Measurements on Sr2CuO3 (Immm) find a volume of 14.54 Å³/atom (diffraction). DFT (PBE) gives Sr2CuO3 [Immm] a volume of 14.9 Å³/atom.

Experiment gives ZrSiO4 (I41/amd) a volume of 10.93 Å³/atom (diffraction). DFT (PBE) predicts that ZrSiO4 [Pmc21, No. 26] has a volume of 17.6 Å³/atom.

When BP (F-43m) is measured, the volume is 11.68 Å³/atom (diffraction). DFT (r2SCAN) predicts that zinc-blende BP has a volume of 11.7 Å³/atom.

PET-MAD-S 1.6 (machine-learned potential) predicts that the Ru-Ir compound RuIr [P-6m2, No. 187] has a volume of 13.9 Å³/atom.

When Ba2CaB2O6 (C2/m) is measured, the volume is 13.76 Å³/atom (diffraction). SevenNet-l3i5 (machine-learned potential) gives Ba2CaB2O6 [C2/m, No. 12] a volume of 14.4 Å³/atom.

Experiment gives Cu (Fm-3m) a volume of 11.81 Å³/atom (diffraction). EAM (force field) predicts that Cu [Fm-3m] has a volume of 12.0 Å³/atom.

MACE-MPA-0+D3(BJ) (machine-learned potential) predicts that the lanthanum yttrium lutetium oxide La2YLuO6 [P3m1, No. 156] has a volume of 14.6 Å³/atom.

MACE-MPA-0 (machine-learned potential) predicts that PdPTe [Cm] (remark: doubtful: it relaxed to a cell whose proportions differ from the given one's by over 8%) has a volume of 20.0 Å³/atom.

DFT (PBEsol) gives the Ca-Hf-Ir-Zn compound CaHfIrZn [F-43m, No. 216] a volume of 18.3 Å³/atom.

DFT (PBEsol) predicts that Ba2SrCaNb4O12 [I4/mmm, No. 139] has a volume of 13.2 Å³/atom.

PBEsol+D3 gives SnGeSi2O8 [P1, No. 1] a volume of 15.2 Å³/atom.

Experiment gives Fe (Im-3m) a volume of 11.64 Å³/atom (10 K, diffraction). DFT (r2SCAN) predicts that bcc Fe [Im-3m, No. 229] has a volume of 11.7 Å³/atom.

PET-OMAD-S (machine-learned potential) gives the lanthanum palladium antimonide LaPd2Sb2 [P4/nmm, No. 129] a volume of 22.3 Å³/atom.

RPBE predicts that the Mn-Ir compound Mn3Ir [P63/mmc, No. 194] has a volume of 11.8 Å³/atom.

rev-vdW-DF2 predicts that SnZnTeSe [R3m] has a volume of 28.3 Å³/atom.

MACE-MPA-0+D3(BJ) (machine-learned potential) predicts that GaBP2 [R3m] has a volume of 15.3 Å³/atom.

PET-MAD-S 1.6 (machine-learned potential) predicts that AlIn2Ga5As8 [I-4m2] has a volume of 24.2 Å³/atom.

DFT (PBEsol) predicts that Ca3Ag3SbPAs [P-6, No. 174] has a volume of 21.2 Å³/atom.

DFT (PBEsol) gives Hf2TiSiO8 [Imm2] a volume of 10.7 Å³/atom.

DFT (LDA) gives the Pt-Ni compound PtNi6 [C2/m, No. 12] a volume of 10.8 Å³/atom.

DFT (PBEsol) gives In2Ga3As5 [R3m] a volume of 24.9 Å³/atom.

As measured, HfN (Fm-3m) has a volume of 11.53 Å³/atom (diffraction). optB88-vdW gives delta-HfN a volume of 11.6 Å³/atom.

PET-OMAD-S+D3(BJ) (machine-learned potential) gives ScBiSb2Te6 [Pm, No. 6] a volume of 29.5 Å³/atom.

DFT (LDA) gives the sodium lithium copper oxide NaLiCu2O4 [P-1, No. 2] a volume of 9.9 Å³/atom.